First-principles data

[PBEsol] MoHf2N3 (I4/mmm): theoretical electronic band gap = 0.0 eV
[LDA] NiRu5Ge3Si3 (Imm2) (remark: doubtful: it includes the strain energy of another functional's geometry): formation energy = -0.3 eV per atom
[PET-MAD-S 1.6 (machine-learned potential)] Ge3Si3N8 (Imm2), (001) in-plane biaxial strain of +1.5%: E_strained − E_unstrained = 6.066 meV atom⁻¹, direction-averaged in-plane stress σ_ip (positive for tension) = 7.023 GPa
[r²SCAN] InSc5N6 (P2/m): theoretical electronic band gap = 0.9 eV
[r²SCAN] Cu2FeSnS4 (I-42m): net magnetization = 0.5 μB per atom
[PBEsol] GaS, sheet (remark: without LO-TO splitting): highest Γ-point phonon frequency = 371 1/cm
[PET-MAD-S 1.6+D3(BJ) (machine-learned potential)] Mg2GeO4 (Fd-3m), -1% biaxial strain in the (110) plane: cell volume per atom = 10 Å3/atom [experimental value: unstrained Mg2GeO4 (Fd-3m): volume 10.01 Å³/atom (diffraction)]
[r²SCAN] Co3GeSnS2 (R-3m), ferromagnetic configuration: net magnetization = 0.1 μB per atom
[GFN1-xTB (tight binding)] B2PN (P-4m2): C13 = 135.2 GPa, C33 = 456.6 GPa, C44 = 220.5 GPa, isotropic Poisson ratio (VRH) = 0.181, calculated Vickers hardness (empirical relation) = 28.81 GPa, longitudinal sound speed in the polycrystalline material = 12.53 km s⁻¹
[LAK] Al2O3 (R-3c), on the lattice of Ga2O3: theoretical E_g (direct) = 5.238 eV [experimental value: unstrained Al2O3 (R-3c): band gap 8.8 eV]
[SevenNet-0 (machine-learned potential)] Nb4BCP2 (P-3m1): K_0 = 202 GPa
[MACE-MPA-0 (machine-learned potential)] GeSnO4 (Pmmm): cell volume per atom = 11 Å3/atom
[HSE06@PBE] MoWTe4 (P-6m2), [1-100]–[0001] shear strain: +1.2%: theoretical E_g (direct) = 1.467 eV
[PBE+SOC] In2Fe4NbTa (R-3m), biaxially strained by +2.4% in the (0001) plane, cell otherwise fixed: theoretical electronic band gap = 0.0 eV
[rigid-ion Morse (force field)] ZrGeO4 (Cmmm): Hill shear modulus = 135.2 GPa, modulus of elasticity (Hill average) = 348.4 GPa
[PBE+D3(BJ)] Ga4Te2SeS (Cm): average electron effective mass = 0.31 mₑ
[MACE-MPA-0 (machine-learned potential)] Pb2AlNbO6 (Pmm2): formation energy = -2.2 eV per atom
[LAK] PtCoFe (Imm2), under uniaxial strain of +2% in the [010] direction: N(E) within ~0.2 eV of E_F = 0.710 states/eV per atom, Fermi-surface average of v_F = 3.738 10⁵ m/s, spin polarization ratio near the Fermi energy = -66.21 %, max. atomic spin moment m_s = 3.115 Bohr magnetons
[MACE-MPA-0 (machine-learned potential)] wurtzite GaN (P63mc): Hill shear modulus = 102.0 GPa, modulus of elasticity (Hill average) = 251.1 GPa, C11 = 309.8 GPa, C12 = 102.9 GPa, C13 = 56.22 GPa, C33 = 346.5 GPa [experimental value: shear modulus 123 GPa (isotropic average of measured elastic constants), Young's modulus 305 GPa (hexagonal, Voigt average of measured single-crystal stiffnesses), C11 390 GPa (wurtzite, single crystal, bulk), C12 145 GPa (wurtzite, single crystal, bulk), C13 108 GPa (wurtzite), C33 398 GPa (wurtzite, single crystal, bulk)]
[PET-MAD-S 1.6 (machine-learned potential)] MgAgY (P-62m), using the YAgGe cell parameters: C44 = 46.66 GPa, isotropic Poisson ratio (VRH) = 0.370, longitudinal sound speed in the polycrystalline material = 4.425 km s⁻¹, polycrystalline transverse sound velocity = 2.012 km s⁻¹, elastic-constant Debye temperature T_D = 246.1 K
[LDA] pyrite-type NiAs2: formation energy = -0.3 eV per atom
[PBE] Se (C2/m), under 4.5 GPa pressure: Fermi-surface average of v_F = 5.686 10⁵ m/s
[LDA] GaAl5P5Sb (Cm) (remark: doubtful: it includes the strain energy of another functional's geometry): formation energy = -0.5 eV per atom
[PBEsol] PbFCl-type PbFI: static relative permittivity = 36